r2SCANh run on ZrSrO3 in Pnma finished: ε_inf = 4.05, lowest zone-center optical phonon frequency = 96 1/cm, wavenumber of the highest vibrational mode at the Brillouin zone center with TO–LO splitting = 800 1/cm
r2SCAN run on cubic double perovskite WMgBa2O6 finished: volume = 13.3 Å³ per atom [expt.: volume 13.32 Å³/atom (diffraction)]
r2SCAN+U run on CoCu2TeO6 in I2_12_12_1 finished: max. atomic moment = 2.58 Bohr magnetons, spontaneous magnetization = 0.00 T, lowest energy among non-FM spin configurations, referenced to FM = -11 meV per magnetic atom
r2SCAN+rVV10 run on GeSiTe3 in P-31m finished: theoretical density = 5.54 g/cm3, energy above the convex hull of competing phases = 10 meV atom⁻¹, cohesive energy (E_coh) = 3.34 eV/atom, DOS(EF) = 0.46 per eV per atom
HSE06 run on VLi2F6 in P4_2/mnm finished: calculated min. direct gap = 3.48 eV
r2SCAN run on Sc5Se7 in C2/m finished: enthalpy of formation = -1.90 eV/atom
r2SCAN+D4 run on wurtzite-derived ZnSiN2 finished: net spin moment = 0.00 μ_B/atom
r2SCANh, of the electrons alone, at long wavelengths run on Bi2S6O21 in P-1 finished: optical anisotropy Δn = 0.059, refr. index = 1.691
r2SCAN+rVV10 run on Ba3Sb2S7 in C2/c, (001) surface finished: VBM depth below vacuum = 4.84 eV
r2SCAN+DMFT at 600 K with J = 1.4 eV and a fixed double counting run on NiMnSi2 in P2_1, j: 1.4, double counting: fixed, bands: r2scan, kelvin: 600 finished: relative change in resistivity for a tenfold reduction in the assumed scattering rate = 0.00 %, electronic thermal conductivity κe in the paramagnetic state at 600 K from DMFT = 4.81 W m-1 K-1
r2SCAN run on hexagonal NiMnGe finished: modulus of rigidity (G) = 67 GPa, E-modulus = 173 GPa
the Boltzmann equation for a metal (on r2SCAN's electron-phonon coupling, with PBEsol's spin-orbit correction) run on Sn3Sr in R-3m finished: r2SCAN electron mean free path at room temperature, including any spin-orbit correction = 3.4 nm, r2SCAN electron-phonon resistivity at room temperature, SOC-corrected where applicable = 96.87 μΩ-cm, r2SCAN resistivity of a square wire of width 8 nm at room temperature, including any spin-orbit correction = 107.1 μΩ-cm, τ_Drude (300 K, r2SCAN, SOC-corrected where applicable) = 5.1 fs, ratio of the resistivity along the least conductive direction to that along the most conductive = 1.25, ρel-ph (T = 300 K, lowest-resistivity direction) = 83.98 μΩ-cm
r2SCAN run on In2Tb6C in Fm-3m finished: volume = 26.3 Å³ per atom
HSE06 run on HoCrO4 in I41/amd finished: birefringence at 193 nm from the HSE06 band structure = 0.491, n(193 nm, HSE06) = 2.47
r2SCAN, quasi-harmonic to first order run on clinopyroxene MgGeO3 finished: c-axis CTE at room temperature (r2SCAN) = 5.9 ppm/°C [expt.: MgGeO3 (R-3): linear thermal expansion coefficient 7.77 10⁻⁶/K (333 K, X-ray powder diffraction)]
AMSET without the carriers' screening of phonons (r2SCAN's bands fitted to HSE06's, with spin-orbit coupling) run on Ca3Si2P4 in P21/c finished: relative contribution of polar optical phonons to hole scattering in the pure crystal at 600 K = 98 %, best-to-worst-axis S²σ ratio at 600 K from AMSET, at the hole concentration that maximises the best-axis S²σ = 1.9, AMSET best-axis power factor S²σ at optimal hole doping at 600 K = 5.6 μW/(cm K²), electrical conductivity σ computed with AMSET for 10¹⁹ cm⁻³ hole doping at 600 K = 24 S/cm, hole mobility at p = 10¹⁹ cm⁻³ and 600 K (AMSET) = 15 cm²/Vs
r2SCANh run on ordered Mg0.2Zn0.8O in P3m1 finished: calculated energy band gap = 2.36 eV [expt.: Mg0.2Zn0.8O (wurtzite, P63mc): band gap 3.58 eV (film, 300 K, UV-Vis transmittance and reflectance)]
r2SCAN+rVV10 run on Zn2SiSe4 in I-42m, (101) surface finished: VBM depth below vacuum = 6.03 eV
PBEsol run on In4Au3La in P4/mmm finished: volume = 23.3 Å³ per atom
r2SCAN run on Au5Pd6Nd in Immm (remark: 4f levels left out) finished: calculated energy band gap = 0.00 eV
r2SCAN run on cementite-type Pd3Si finished: r2SCAN plasma frequency = 2.79 eV, 300 K resistivity of 8-nm-wide square nanowires calculated with the r²SCAN functional = 48.1 μΩ-cm, Ziman resistivity ρe-ph at T = 77 K = 4.24 μΩ-cm, electron transport lifetime τtr at room temperature (Drude model, r2SCAN) = 26.2 fs, temperature coefficient of the phonon-limited resistivity at room temperature in r2SCAN = 0.360 % per K, resistivity ratio of the least conductive to the most conductive direction at the r2SCAN level = 1.55
r2SCAN with independent particles and HSE06's gap run on MgCu2SiSe3S in Cm finished: spread in the absorption edge across light polarizations = 0.23 eV, independent-particle electronic dielectric constant = 6.43, theoretical maximum solar cell efficiency for a film 30 nm thick = 3.29 %, α(589 nm) = 0.00 per μm
HSE06 run on Li2SbF5 in Cm finished: calculated energy band gap = 6.48 eV
HSE06 run on Cd2Ge2AsP3 in C2 finished: lattice thermal conductivity along the a axis at room temperature from the Boltzmann transport equation with HSE06 = 11.30 W m-1 K-1, lattice thermal conductivity along the b axis at room temperature from the Boltzmann transport equation with HSE06 = 11.03 W m-1 K-1, c-axis lattice thermal conductivity at room temperature from the Boltzmann transport equation with HSE06 = 12.01 W m-1 K-1, phonon MFP at 50% of cumulative κL at room temperature from the HSE06 Boltzmann transport equation = 329.4 nm, average lattice thermal conductivity without isotope scattering at room temperature from the Boltzmann transport equation using HSE06 = 11.84 W m-1 K-1, 4ph share of the total scattering rate of heat-carrying phonons at room temperature (HSE06 phonon BTE) = 10.6 %